{"compound": "orthorhombic CoGe3Pd2Ti3", "space_group": "Amm2, no. 38", "method": "DFT (PBEsol)", "V/N [Å³/atom]": 15}
{"compound": "Hf3ZrO8", "space_group": "I-42m", "system": "neutral O vacancy (next to 2 Hf), 24-atom cell", "method": "DFT (PBEsol)", "theoretical largest spacing between adjacent energy levels near the Fermi level [eV]": 2.521, "theoretical energy gap between occupied and unoccupied states [eV]": 1.102}
{"compound": "(010) monoclinic AlAs5GaIn3 surface", "space_group": "Cm, no. 8", "system": "4.2 Å thick film", "method": "r²SCAN+D3(BJ)-ATM", "remark": "doubtful: it includes the strain energy of another functional's geometry", "surface energy σ [J m⁻²]": 0.6}
{"compound": "(100) tetragonal FeNi3 surface", "space_group": "I4/mmm, no. 139", "system": "7.0 Å thick film", "method": "DFT (LDA)", "total magnetic moment per atom [μB per atom]": 1.2}
{"compound": "ferroelectric LiNbO3", "space_group": "R3c", "system": "(11-20) surface, 10.3 Å film", "method": "HSE06@PBE", "ionization potential [eV]": 8.1}
{"compound": "Cd3Hg3SeS2Te3", "space_group": "Cm", "method": "DFT (PBEsol)", "mean interatomic distance between selenium and its 4 nearest neighbouring atoms [Å]": 2.693, "mean interatomic distance between sulfur and its 4 nearest neighbouring atoms [Å]": 2.589}
{"compound": "monoclinic Al6As5P", "space_group": "Cm, no. 8", "method": "DFT (PBEsol)", "heat of formation [eV per atom]": -0.5}
{"compound": "(100) ferroelectric orthorhombic zirconia surface", "system": "13.1 Å thick film", "measured": "bulk ZrO2 (P21/c): band gap = 5.5 eV", "method": "HSE06@PBE", "remark": "doubtful: the cells may differ in a second way, such as a distortion that only some of them made, so their differences needn't come from the stated change", "theoretical band gap [eV]": 5.5}